Calculated properties

According to HSEsol, the (100) surface plane of rutile titania (d_slab = 13.8 Å) has an ionization potential (IP) of 8.69 eV. Experimentally, TiO2 (P42/mnm) has an ionisation energy of 8 eV ((110) face). According to vdW-DF2, N replacing O (site 4 of 4) in monoclinic lanthanum yttrium niobium oxide (LaYNb₂O₈) (C2, monoclinic) (sublattice concentration 1/16) has a total spin magnetic moment of the cell of 1 Bohr magnetons and a largest local magnetic moment (spin contribution) of 0.706 Bohr magnetons. At the LDA (VWN) level, the (001) surface plane of bcc elemental iron (Im3̄m, cubic) (d_slab = 18.4 Å) (remark: doubtful: it includes the strain energy of another functional's geometry) shows a surface energy of 3.43 J/m2. In the lab, Fe (Im-3m) shows a mean surface energy of 1.95 J/m². According to DFT (PBE), the (010) surface plane of orthorhombic intermetallic SrPb (Cmcm, orthorhombic) (d_slab = 18.6 Å) has an average nearest-neighbor distance ⟨dNN⟩ of 3.339 angstrom, a film thickness t from the outermost nuclear positions of 15.47 angstrom and a minimum nearest-neighbour distance of 3.158 angstrom. At the r2SCAN meta-GGA level, orthorhombic yttrium scandium gallium nitride (Y₂Sc₂Ga₃N₇) (Imm2, orthorhombic) shows a Γ-point frequency of the computational cell's topmost phonon branch of 678.6 cm⁻¹. According to SevenNet-0 (machine-learned potential), the (10-10) surface of ZrNiAl (P-62m) (17.9 Å film) has a surface energy of 1.71 J/m2. At the r2SCAN meta-GGA level, K6NbSbSe8 (R3) shows a reciprocal of the direction-averaged inverse hole effective mass of 1.396 m_e and a ΔE_mix vs. R3c K₃SbSe₄ and R3c K₃NbSe₄ of -3.035 meV per atom. According to PET-MAD-S 1.6 (machine-learned potential), Pd replacing Pt in orthorhombic cobalt platinum silicide (CoPtSi₂) (Pmn2₁, orthorhombic) (sublattice concentration 1/8) has a substitution energy E_sub of 0.50 eV. At the PBE+D3(BJ) level, a nanosheet of rhombohedral Sb₂Se₂Te (R3m, rhombohedral) (2 monolayers) (remark: doubtful) shows an electron affinity (EA) of 4.20 eV. At the DFT-LDA level, monoclinic magnesium zinc sulfide (Mg₃Zn₅S₈) (Pm, monoclinic) shows a lattice constant a of 6.632 angstrom, a cell length b of 3.821 angstrom, a lattice constant c of 12.53 angstrom, a calculated density of 3.433 g cm⁻³, an average nearest-neighbor distance ⟨dNN⟩ of 2.318 angstrom and an angle between the a and c axes of the conventional cell of 90.01 deg. According to PBE0, a neutral Fe-on-Bi antisite (site 1 of 2) in rhombohedral lanthanum bismuth iron oxide (LaBi₂FeO₆) (R3, rhombohedral) (calculated in a cell of 30 atoms) has a total spin magnetic moment of the cell of 20 Bohr magnetons and a largest local magnetic moment (spin contribution) of 4.203 Bohr magnetons. According to PET-OMat-S+D3(BJ) (machine-learned potential), a neutral Te-site vacancy (site 1 of 4) in a sheet of Sb₄AsTe₄Br (vs. pure elements, 20 atoms/cell) has a defect formation energy of 1.16 eV. According to EAM (force field), FeCo2Ni3 (P4mm) has a C44 of 112.3 GPa, a Voigt-Reuss-Hill Poisson ratio ν_VRH of 0.322, a longitudinal sound speed in the polycrystalline material of 5.419 km/s, a transverse wave speed cT in a polycrystalline solid of 2.775 km/s and a Debye temperature from elastic constants of 414.9 K. At the MACE-MPA-0 (machine-learned potential) level, LaErO3 (P3m1) (remark: without LO-TO splitting) shows a highest-frequency Γ mode without LO–TO splitting of 477 cm⁻¹. According to rev-vdW-DF2, a neutral Cr-on-Mo antisite (site 1 of 2) in hexagonal molybdenum chromium nitride (Mo₃CrN₄) (P6̄m2, hexagonal) (calculated in a cell of 32 atoms) (remark: doubtful) has a density of states within about 0.4 eV of the Fermi energy of 0.590 states/eV per atom. According to PET-MAD-S 1.6 (machine-learned potential), AlB5P5N (P31m) has an enthalpy of formation of -0.36 eV per atom. According to DFT (PBEsol), a neutral N vacancy (next to 6 Sc) in Sc2AlN3 (P-3m1) (24-atom cell) has an average displacement of first-nearest-neighbor atoms away from the defect site of 0.048 angstrom and a largest host-atom relaxation distance of 0.048 angstrom. According to PET-OMAD-S (machine-learned potential), In replacing Ag in tetragonal intermetallic W₄Ag (I4/mmm, tetragonal) (sublattice concentration 1/5) has a substitution energy E_sub of -0.66 eV. At the DFT (PBEsol) level, a neutral Te-site vacancy in trigonal Cd₃SSeTe (P3m1, trigonal) (calculated in a cell of 24 atoms) shows an average displacement of first-nearest-neighbor atoms away from the defect site of -0.348 angstrom and a largest host-atom relaxation distance of 0.644 angstrom. At the DFT (PBE) level, a nanosheet of trigonal Hf₃SeS₅ (P31m, trigonal) (1 layer thick) shows an ionization potential (IP) of 6.37 eV. At the DFT (PBEsol) level, the (0001) surface plane of hexagonal close-packed palladium (d_slab = 9.1 Å) shows an average nearest-neighbor distance ⟨dNN⟩ of 2.719 angstrom, a film thickness t from the outermost nuclear positions of 6.803 angstrom and a minimum nearest-neighbour distance of 2.719 angstrom. According to PBE0, orthorhombic BaSrTi₂O₆ (BST 50/50) (Amm2, orthorhombic) has a theoretical maximum bandgap in the neighbourhood of the Fermi energy of 4.207 eV and a theoretical electronic gap between occupied and empty levels of 4.207 eV. Experimentally, Ba0.5Sr0.5TiO3 (alloy, Pm-3m) has an optical gap of 3.96 eV (film). According to r2SCAN+SOC, the (0001) surface of Nb3S4 (P63/m) (8.4 Å film) (remark: doubtful: it includes the strain energy of another functional's geometry) has a surface energy of 1.22 J/m2. According to PBE+D3, the (100) surface plane of tetragonal In₂GaNSb₂ (I4̄m2, tetragonal) (d_slab = 8.2 Å) (remark: doubtful: it includes the strain energy of another functional's geometry) has a surface energy of 0.47 J/m2.